Simulation summary

Compound, Space group, Case, Functional, Remark, Result, lab value
PtSe2, -, "sheet, +4.8% biaxial strain in its plane", GGA-PBEsol, -, electron affinity (EA) 4.58 eV, -
In4GaAs5, I-4m2, -, PET-OMAD-S (machine-learned potential), -, mean atomic volume 27.1 Å³ per atom, -
Au4Ge3Si3, P-6m2, -, SevenNet-l3i5 (machine-learned potential), -, E_f 0.17 eV/atom, -
ZrSnS₄, -, two-dimensional structure, r²SCAN, -, lowest q = 0 optical phonon frequency ν_opt (minus sign if imaginary) 44.94 1/cm, -
Hf3ZrS8, P-3m1, on the lattice of Hf3TiS8, HSE06, -, theoretical min. direct gap 2.348 eV, -
tetragonal SnSiGe₂, #115, -, GGA-PBE, -, mean atomic volume 25.7 Å³ per atom, -
PbFCl-type lanthanum oxychloride, -, "biaxial ε_∥ = +1.5%, (001) plane", GGA-PBE, -, total (electronic + ionic) dielectric constant 20.0, "LaOCl (P4/nmm): static permittivity 10.8 (nanostructure, along c)"
TiTaC2, R-3m, -1% uniaxial strain along [0001], GGA-PBEsol, -, "density of states within about 0.2 eV of the Fermi energy 0.292 states/eV per atom; ⟨v_F⟩ 6.739 10⁵ m/s; E_strain 1.503 meV/atom; σ (uniaxial, tension positive) -4.678 GPa", -
cubic Sr₂FeMnO₆, #225, -, GGA-PBEsol, -, density of states within about 0.2 eV of the Fermi energy 0.307 states/eV per atom; spin polarization near E_F 46.89 %; largest atomic spin magnetic moment 2.749 μB, -
trigonal TiWS₂Se₂, #156, -, r2SCAN+rVV10, -, density of states within about 0.4 eV of the Fermi energy 0.164 states/eV per atom, -
trigonal GaSc₂BN₄, #156, same cell size and shape as GaAl₂BN₄, LDA, -, theoretical energy band gap 2.27 eV, -
Co2CSe, Pmn21, -, revPBE, -, density of states within about 0.2 eV of the Fermi energy 0.693 states/eV per atom, -
tetragonal LaYGa₂O₆, #123, -, TPSS, doubtful, reciprocal of the direction-averaged inverse hole effective mass 0.850 m_0, -
rhombohedral InPbS, #166, pressure: 1 GPa, rev-vdW-DF2, -, a 3.724 Å; c 42.38 Å; ρ 6.930 g/cm3; mean nearest-neighbor separation 2.682 Å; shortest Pb–X distance (X in the first shell) 3.017 Å; maximum first-shell Pb–neighbour separation r_max 3.017 Å, -
orthorhombic FeNiB₂, #38, -2% [010] uniaxial strain, r²SCAN, -, net magnetization 0.34 μB/atom, -
monoclinic In₃AlSb₄, #6, "uniaxial [100] strain of +2%, laterally clamped", SevenNet-l3i5 (machine-learned potential), -, "E_strain 2.365 meV/atom; σ (uniaxial, tension positive) 1.075 GPa", -
orthorhombic InGaAlN₃, #44, -, GGA-PBEsol, doubtful, one-third of the trace of the high-frequency dielectric tensor 6.350; n_∞ (orientational average) 2.520, -
B2 nickel monoaluminide, -, -, GGA-PBEsol, -, mean atomic volume 11.7 Å³ per atom, volume 11.96 Å³/atom (diffraction)
ZrSiC2, R3m, -, LDA, -, theoretical min. direct gap 0.932 eV, -
orthorhombic Pb₃Si₅, #21, -, r²SCAN, -, mean atomic volume 22.1 Å³ per atom, -
tetragonal Pb₂MnHgO₄, #123, pressure: 7.5 GPa, GGA-PBE, -, volume change -15.18 %, -
monoclinic ScAlN₂, #8, "uniaxial [001] strain of +3%, laterally clamped", GGA-PBE, doubtful, reciprocal of the direction-averaged inverse hole effective mass 2.355 m_0, -
rhombohedral GaInO₃, #167, same cell size and shape as ScInO₃, GGA-PBEsol, -, theoretical min. direct gap 0.602 eV, "unstrained GaInO3 (β-Ga2O3 type, C2/m): band gap 3.3 eV (approximate)"
hexagonal MoSeTe, #186, -, MACE-MPA-0+D3(BJ) (machine-learned potential), -, bulk modulus B_0 49 GPa, -
TaSe2, Pa-3, -, SevenNet-0 (machine-learned potential), -, mean atomic volume 21.9 Å³ per atom, TaSe2 (P63/mmc): volume 21.58 Å³/atom (diffraction)
cubic InAlO₃, #221, same cell size and shape as LaAlO₃, GGA-PBEsol, -, mean nearest-neighbor separation 2.042 Å; mean In-site bond distance (CN = 12) 2.667 Å, -
ScNbSi2, Pmn21, +2.4% biaxial strain in the (010) plane, B3LYP, -, theoretical energy band gap 0.00 eV, -
orthorhombic MgZnO₂, #51, "biaxial ε_∥ = -1%, (100) plane", PBE+D3(BJ), -, a 4.357 Å; cell length b 3.455 Å; c 5.946 Å; ρ 4.515 g/cm3; mean nearest-neighbor separation 1.980 Å; shortest O–X distance (X in the first shell) 1.972 Å, -
C15 HfNi₂, -, -, GGA-PBE, -, mean atomic volume 13.9 Å³ per atom, volume 13.72 Å³/atom (diffraction)
aluminum antimonide, -, pressure: 0.5 GPa, GGA-PBE, -, mean atomic volume 29.8 Å³ per atom, AlSb (F-43m) at ambient pressure: volume 28.86 Å³/atom (diffraction)
monoclinic MgSnSi₂O₇, #5, shear strain of +2.25% between the [001] and [010] directions, GGA-PBE, -, E_strain 1.796 meV/atom; τ 2.197 GPa, -
orthorhombic CdHgPCl, #25, "biaxial ε_∥ = +1.2%, (010) plane", GGA-PBE, -, lowest q = 0 optical phonon frequency ν_opt (minus sign if imaginary) 50.34 1/cm, -